Simulation summary

compound & space group & system & method & theoretical band gap [eV] & observed \\
\hline
MgSc2Al & Fm-3m & on the lattice of MgY2Al & AM05 & 0.0 & - \\
trigonal Sr2CaMg6N6 & P-31m, no. 162 & - & HSE06 hybrid DFT & 3.0 & - \\
Ga2AlInAs3Sb & Cm & +2% biaxial strain in the (100) plane, other dimensions held & HSEsol+SOC & 0.6 & - \\
tetragonal CsZn4P3 & P4/mmm, no. 123 & - & TPSS & 0.2 & - \\
Si5GeSn4 & I-4m2 & at 4 GPa & HISS+SOC & 1.0 & - \\
Tl2LiIrCl6 & I4/m & - & HSE12s & 3.2 & - \\
half-Heusler HfPdSn & - & - & HSE06 hybrid DFT & 0.6 & - \\
tetragonal SrHgIn2Ge & I4mm, no. 107 & -2.4% biaxial (110) strain at constant perpendicular cell length & HSE06 hybrid DFT & 0.0 & - \\
trigonal BaIrAsO6 & P312, no. 149 & - & PBEsol+SOC & 0.0 & - \\
orthorhombic PtRuCuAl3 & Pmm2, no. 25 & - & r²SCAN+SOC & 0.0 & - \\
Ti2NbIn & P4/mmm & - & r²SCAN+D3(BJ)-ATM & 0.0 & - \\
tetragonal Sr3CaBr8 & I4/mmm, no. 139 & uniaxial [001] strain of +1.5% & GW (G0W0@r²SCAN) & 6.2 & - \\
V6PtZn & Pm-3 & - & DFT (PBEsol) & 0.0 & - \\
monoclinic HfZrGe2O8 & Cm, no. 8 & 10 GPa & r²SCANh+SOC & 5.7 & - \\
zinc-blende GaSb & F-43m & +3.6% shear strain between [001] and [110] & HSE06 hybrid DFT & 0.7 & unstrained GaSb (zincblende, F-43m): band gap = 0.7 eV (300 K) \\
orthorhombic BaCdPt2O6 & Amm2, no. 38 & - & DFT-LDA & 0.6 & - \\